With PBE+D3, we obtain for c-Zr3N4 (I-43d) a volume of 10.8 Å³ per atom. Experimentally, it has a volume of 10.94 Å³/atom (diffraction).
With PBEsol, we obtain for LiEuPSe4 (Ama2) a volume of 24.2 Å³ per atom.
Calculations on orthorhombic LuFeO3 (Pnma) with BEEF-vdW yield a volume of 11.3 Å³ per atom. When LuFeO3 (Pnma) is measured, the volume is 10.94 Å³/atom (diffraction).
Calculations on HT-LiCoO2 with r2SCAN yield a volume of 7.9 Å³ per atom. Measurements on LiCoO2 (R-3m) find a volume of 8.06 Å³/atom (diffraction).
With HSE06+D3, we obtain for ZrB12 (Fm-3m) a volume of 7.5 Å³ per atom. Experimentally, it has a volume of 7.81 Å³/atom (140 K, diffraction).
Calculations on orthorhombic Cs2SO4 with revPBE yield a volume of 23.6 Å³ per atom. As measured, it has a volume of 20.00 Å³/atom (diffraction).
Calculations on LaCuOSe (P4/nmm) with revTPSS yield a volume of 17.7 Å³ per atom. As measured, LaCuOSe (P4/nmm) has a volume of 18.19 Å³/atom (diffraction).
With B3LYP, we obtain for α-Cs3Sb2Cl9 (P321) a volume of 37.8 Å³ per atom. As measured, it has a volume of 33.68 Å³/atom (diffraction).